First-principles data

## UO2 [Fm-3m]
optB88-vdW results
average volume per atom: 13.3 Å³ per atom
observed: volume 13.63 Å³/atom (diffraction)

## skutterudite rhodium triarsenide
LDA results
E_f: -0.47 eV per atom

## bytízite (Cu3SbSe3), on the r2SCAN structure
HSE06 with spin-orbit coupling results
theoretical Eg (direct): 1.47 eV

## zircon-type terbium vanadate
r2SCAN0 results
elastic tensor component C33: 350 GPa
elastic tensor component C44: 52.6 GPa
elastic tensor component C66: 17.3 GPa
observed: C66 13.1 GPa

## As2Mn2Sr [#164]
RPBE results
remark: in its own antiferromagnetic order
total magnetic moment per atom: 0.00 μ_B/atom

## zircon-type scandium phosphate [#141]
RPBE results
maximum Gamma-point phonon wavenumber with the LO-TO correction: 1130 cm-1

## CaO6Sr2W [#14], on the r2SCAN structure
G₀W₀@r2SCAN results
theoretical band-gap energy: 5.32 eV
observed: band gap 3.51 eV (double perovskite, powder, optical gap quoted from earlier work)

## cesium tellurium iodide (Cs2TeI6) [#225]
vdW-DF3-opt2 results
average volume per atom: 43.6 Å³ per atom